Computed values

Ta4Pt (space group Fmmm); EAM (force field) (remark: doubtful: it relaxed to a cell whose proportions differ from the given one's by over 8%); bulk modulus 194 GPa
L12 AgPt3; SG4; volume 15.2 Å³ per atom [measured: volume 14.83 Å³/atom (diffraction)]
Al2CuPdZr2 (space group C2/m); DFT (PBEsol); volume 16.3 Å³ per atom
Fe3OPd (space group Pm-3m), using the Fe3PdN cell parameters; MS-PBEl; net moment 1.63 μB per atom
AlInScTi (space group I4/mmm); r2SCAN meta-GGA; density 5.047 g/cm³; mean distance to the nearest neighbour 2.937 Å; lattice constant a 4.244 Å; lattice constant c 17.15 Å; mean distance from the Ti site to its 12 nearest neighbours 3.012 Å
MgZr2Si (space group P4/mmm); DFT (PBEsol); theoretical band gap 0.00 eV
Hf2InN (space group R3m); mBEEF (remark: doubtful: it includes the strain energy of another functional's geometry); energy relative to the P63/mmc structure 14.69 meV/atom
BaFeP2Rh (space group I-4m2), +1% strain applied along the [001] axis; HSE06 hybrid DFT; volume 18.7 Å³ per atom